{"compound": "CrNbVO6", "space_group": "Pc", "method": "HSE06 hybrid DFT", "calculated band gap [eV]": 2.61}
{"compound": "monoclinic iron(II) oxide", "space_group": "C2/c, #15", "lab value": "FeO (R-3m): volume 10.07 Å³/atom (8 K, diffraction)", "method": "r2SCAN+U", "volume [Å³/atom]": 10.3}
{"compound": "L21 Co2TiSi", "method": "r2SCAN meta-GGA", "density [g/cm³]": 6.90, "cohesive energy [eV/atom]": 5.39, "states at Fermi level [per eV per atom]": 0.201}
{"compound": "rhombohedral KAgAc2Se4", "space_group": "R-3m, #166", "method": "r2SCAN meta-GGA", "net magnetic moment [μB/atom]": 0.00}
{"compound": "triclinic TaTe4I", "space_group": "P-1, #2", "method": "r2SCAN+rVV10", "step in the vacuum level across a free layer [eV]": 0.00}
{"compound": "trigonal Er2Rh3Zn", "space_group": "P-3m1, #164", "method": "r2SCAN meta-GGA", "density [g/cm³]": 11.46, "energy above competing phases [meV/atom]": 33, "states at Fermi level [per eV per atom]": 0.22}
{"compound": "tetragonal K2TcO4", "space_group": "I4/mmm, #139", "method": "r2SCAN meta-GGA", "volume [Å³/atom]": 14.5}
{"compound": "monoclinic Ag2HgO2", "space_group": "C2/c, #15", "method": "r2SCAN+rVV10", "density [g/cm³]": 8.84, "energy above competing phases [meV/atom]": 62, "cohesive energy [eV/atom]": 2.78}
{"compound": "monoclinic TaSiI3Cl5", "space_group": "Pm, #6", "method": "r2SCAN+rVV10", "volume [Å³/atom]": 32.4}
{"compound": "orthorhombic Ca2BiF7", "space_group": "Imm2, #44", "system": "compare: mixture", "method": "DFT (PBEsol)", "volume in PBEsol [Å³ per atom]": 12.75, "formation energy in PBEsol [eV per atom]": -3.287}
{"compound": "orthorhombic bismuth nickelate", "space_group": "Pnma, #62", "method": "r2SCAN+U", "volume [Å³/atom]": 11.5}
{"compound": "tetragonal GdRu4Si4", "space_group": "P4/nmm, #129", "method": "r2SCAN meta-GGA", "net magnetic moment [μB/atom]": 0.78}